Simulation summary

ordered HgSe0.5Te0.5 [P3m1]; DFT-LDA; volume: 31 Å³ per atom
Ti4CoAlN2 [P-6m2], at a pressure of 1.5 GPa; DFT (PBEsol); volume: 12 Å³ per atom
ordered Mg0.125Zn0.875S [P3m1], biaxial ε∥ = +3%, (0001) plane; MACE-MPA-0 (machine-learned potential); volume: 21 Å³ per atom
tetragonal tungsten disilicide; r2SCAN meta-GGA; volume: 13 Å³ per atom [measured: volume 13.48 Å³/atom (diffraction)]
LaBC [I4mm]; optB88-vdW; volume: 19 Å³ per atom
hcp silver [P63/mmc]; r2SCAN meta-GGA; volume: 17 Å³ per atom [measured: volume 17.81 Å³/atom (diffraction)]
In4AsN3 [P-43m], under uniaxial strain of +0.75% in the [111] direction; DFT (PBE); volume: 19 Å³ per atom
ordered Sn0.25Si0.75 [P3m1]; PET-MAD-S 1.6 (machine-learned potential); volume: 24 Å³ per atom